Ba3NbSb5 (space group P63/mcm, #193); DFT-r2SCAN; volume per atom 33 Å^3/atom
Dy2S3 (space group R-3c, #167); DFT-HSE06 (remark: 4f levels left out); theoretical direct gap E_g^dir 3.63 eV; vs measured: Dy2S3 (γ, Th3P4-defect structure, I-43d): optical gap = 3.0 eV (optical absorption edge)
Li3Ga2 (space group R-3m, #166); DFT-PBE; theoretical band gap E_g 0.0 eV
Ag2HgO2 (space group P43212, #96); r2SCAN+rVV10; volume per atom 16 Å^3/atom; vs measured: volume = 16.05 Å³/atom (diffraction)
ScGeTe (space group P4/nmm, #129); DFT-r2SCAN; E_form -0.9 eV/atom
Al2SiCN2 (space group R3m, #160); DFT-HSE06; theoretical direct gap E_g^dir 4.12 eV
KAuTe2 (space group Pmmm); HSEsol; net spin moment 0.0 μB per atom
VWCl5 (space group Cm, #8); r2SCAN+U; maximum local magnetic moment 2.44 μ_B; μ_0M_s 0.00 T; energy of the lowest non-ferromagnetic order relative to the ferromagnetic state -34 meV per magnetic atom